orthorhombic K3Pd2O4 in Cmcm, no. 63 / r2SCAN / average volume per atom: 18 Å3/atom
K2MnV4O12 in P21/c / r2SCAN+U / average volume per atom: 16 Å3/atom; vs expt.: volume 16.21 Å³/atom (diffraction)
orthorhombic Fe4Zn in Fmmm, no. 69 / r2SCAN / average volume per atom: 12 Å3/atom
monoclinic Sc2PtGe in P21/m, no. 11 / r2SCAN / average volume per atom: 19 Å3/atom
orthorhombic lanthanum gallate in Pnma, no. 62 / r2SCAN / average volume per atom: 12 Å3/atom; vs expt.: volume 11.78 Å³/atom (diffraction)
triclinic KC2O2N5 in P-1, no. 2 / r2SCAN / average volume per atom: 13 Å3/atom; vs expt.: volume 12.72 Å³/atom (100 K, diffraction)
tetragonal Ti5Al2Sn in I4/mmm, no. 139 / r2SCAN / average volume per atom: 17 Å3/atom
pyrochlore dysprosium stannate / HSE06 / average volume per atom: 13 Å3/atom
orthorhombic MgCoZn in Imma, no. 74 / r2SCAN / average volume per atom: 14 Å3/atom
tetragonal Mg2PbSiAs4 in I-4, no. 82 / r2SCAN+rVV10 / average volume per atom: 26 Å3/atom
half-Heusler MnCoSb / r2SCAN / average volume per atom: 17 Å3/atom
tetragonal Bi2OSe2 in P4/nmm, no. 129 / vdW-DF-cx / average volume per atom: 24 Å3/atom
monoclinic KYGe2O6 in C2/c, no. 15 / HSE06 / average volume per atom: 14 Å3/atom
TlP in F-43m / r2SCAN / average volume per atom: 28 Å3/atom
tetragonal Gd4SiS3 in I4/mmm, no. 139 / r2SCAN / average volume per atom: 23 Å3/atom
monoclinic MgFeVMo3O14 in P21, no. 4 / r2SCAN+U / average volume per atom: 15 Å3/atom
cubic cesium hexachlororhenate (Cs2ReCl6) in Fm-3m, no. 225 / r2SCAN+rVV10 / average volume per atom: 29 Å3/atom; vs expt.: volume 29.96 Å³/atom (diffraction)
rhombohedral Ir3S8 in R-3, no. 148 / PBEsol / average volume per atom: 16 Å3/atom
4H-BaSrMn2O6 / r2SCAN+U / average volume per atom: 12 Å3/atom
tetragonal BaTa4O6 in P4/mmm, no. 123 / r2SCAN / average volume per atom: 13 Å3/atom
MoB in I41/amd / PBEsol / average volume per atom: 10 Å3/atom; vs expt.: volume 10.23 Å³/atom (diffraction)
Cs2PaF6 in Cmcm / r2SCAN / average volume per atom: 20 Å3/atom
orthorhombic Zn2AuF5 in Cmcm, no. 63 / r2SCAN0 / average volume per atom: 13 Å3/atom
tetragonal thorium oxytelluride (ThOTe) in P4/nmm, no. 129 / HSE06+D3 / average volume per atom: 21 Å3/atom; vs expt.: volume 21.47 Å³/atom (diffraction)
monoclinic Ca5Ge2N6 in C2/c, no. 15 / r2SCAN / average volume per atom: 15 Å3/atom
orthorhombic ordered Hf0.25Ti0.75N in Cmmm, no. 65 / r2SCAN / average volume per atom: 10 Å3/atom
orthorhombic BiInS2 in Pmc21, no. 26 / r2SCAN+rVV10 / average volume per atom: 25 Å3/atom
trigonal Sc4In2O9 in P-3c1, no. 165 / PBE0 / average volume per atom: 12 Å3/atom
orthorhombic silicon monosulfide (SiS) in Cmc21, no. 36 / rev-vdW-DF2 / average volume per atom: 22 Å3/atom
Nb3P2 in P4/m / r2SCAN+rVV10 / average volume per atom: 16 Å3/atom
β-NaFeO2-type magnesium tin nitride / r2SCAN / average volume per atom: 14 Å3/atom
HgGeTe in Imm2 / r2SCAN+rVV10 / average volume per atom: 31 Å3/atom